compound; space group; case; experiment; method; cell volume per atom [Å3/atom]
AuAlAsI; R3m; -; -; DFT-PBE; 28.6
MoTe₄Ti; C2/m, #12; -; -; rev-vdW-DF2; 25.9
Cr₂Tl; I4/mmm, #139; -; -; DFT-r2SCAN; 14.9
Mo4S3Se5; P3m1; +1.6% biaxial strain in the (0001) plane; -; MACE-MPA-0+D3(BJ) (machine-learned potential); 19.8
BaI₂; R3̄m, #166; -; BaI2 (Pnma): volume 42.18 Å³/atom (diffraction); r2SCAN+rVV10; 50.5
Ga5AlN6; P3m1; -; -; PET-OMAD-S (machine-learned potential); 11.2
N₈Si₃Zr₃; P31c, #159; -; -; PET-OMAD-S (machine-learned potential); 13.5
O₈VZr₃; Pm3̄m, #221; at 4 GPa; -; MACE-MPA-0 (machine-learned potential); 10.8